Simulation summary

According to DFT (r2SCAN), InAsO3 [R3m] (at 600 K) has a κL,a of 3.3 W/m-K, a lattice thermal conductivity along [010] of 3.3 W/m-K and a κph ∥ c of 2.8 W/m-K. According to DFT (r2SCAN), Sn3Zn2O8 [C2/m] (temp. 600 K) has a lattice heat conductivity of 8.4 W/m-K, a lattice thermal conductivity κ_pure of isotopically pure material of 8.5 W/m-K, a lattice thermal conductivity at a grain size of 100 nm of 4.9 W/m-K, a phonon thermal diffusivity of 2.7 mm²/s, a CV of 3.11 MJ/(m³ K) and a mode-heat-capacity-weighted average anharmonic linewidth as a percentage of frequency of 2.8. At the r²SCAN+U level, FeOF [Pmn21] (at 600 K) shows a κL,a of 4.8 W/m-K, a lattice thermal conductivity along [010] of 2.9 W/m-K and a κph ∥ c of 3.5 W/m-K. According to DFT (r2SCAN), K2O2 [Cmce] (temp. 300 K) has a κL,a of 3.3 W/m-K, a lattice thermal conductivity along [010] of 3.0 W/m-K and a κph ∥ c of 3.3 W/m-K. According to r²SCAN+rVV10, ordered Ga0.5Al0.5Sb [I-42d] (temp. 300 K) has a lattice heat conductivity of 42 W/m-K, a lattice thermal conductivity κ_pure of isotopically pure material of 43 W/m-K, a lattice thermal conductivity at a grain size of 100 nm of 8.1 W/m-K, a phonon thermal diffusivity of 31 mm²/s, a CV of 1.34 MJ/(m³ K) and a mode-heat-capacity-weighted average anharmonic linewidth as a percentage of frequency of 0.43. At the r²SCAN+rVV10 level, Hg2OI [C2/c] (temp. 300 K) shows a κL,a of 1.0 W/m-K, a lattice thermal conductivity along [010] of 0.82 W/m-K and a κph ∥ c of 0.41 W/m-K. According to DFT (r2SCAN), V5Te4 [C2/m] (temp. 600 K) has a κL,a of 2.0 W/m-K, a lattice thermal conductivity along [010] of 5.3 W/m-K and a κph ∥ c of 2.1 W/m-K. At the r²SCAN+U level, CoPdPt2O6 [Cmmm] (at 300 K) shows a lattice heat conductivity of 27 W/m-K, a lattice thermal conductivity κ_pure of isotopically pure material of 28 W/m-K, a lattice thermal conductivity at a grain size of 100 nm of 13 W/m-K, a phonon thermal diffusivity of 10 mm²/s, a CV of 2.71 MJ/(m³ K) and a mode-heat-capacity-weighted average anharmonic linewidth as a percentage of frequency of 1.0. According to r²SCAN+rVV10, Sc2CF2 [R-3m] (temp. 300 K) has a lattice heat conductivity of 21 W/m-K, a lattice thermal conductivity κ_pure of isotopically pure material of 21 W/m-K, a lattice thermal conductivity at a grain size of 100 nm of 14 W/m-K, a phonon thermal diffusivity of 8.3 mm²/s, a CV of 2.56 MJ/(m³ K) and a mode-heat-capacity-weighted average anharmonic linewidth as a percentage of frequency of 1.2. At the r²SCAN+U level, Co3LaO6 [C2/m] (temp. 600 K) shows a κL,a of 21 W/m-K, a lattice thermal conductivity along [010] of 17 W/m-K and a κph ∥ c of 6.5 W/m-K. At the r²SCAN+rVV10 level, Si2Te [Cmcm] (temp. 300 K) shows a κL,a of 25 W/m-K, a lattice thermal conductivity along [010] of 1.3 W/m-K and a κph ∥ c of 16 W/m-K. At the r²SCAN+U level, FeBiO3 [C2/c] (temp. 300 K) shows a lattice heat conductivity of 1.9 W/m-K, a lattice thermal conductivity κ_pure of isotopically pure material of 1.9 W/m-K, a lattice thermal conductivity at a grain size of 100 nm of 1.6 W/m-K, a phonon thermal diffusivity of 0.69 mm²/s, a CV of 2.74 MJ/(m³ K) and a mode-heat-capacity-weighted average anharmonic linewidth as a percentage of frequency of 4.8. Experimentally, FeBiO3 (R3c) has a thermal conductivity of 2.17 W/(m K) (295 K, optothermal Raman thermometry).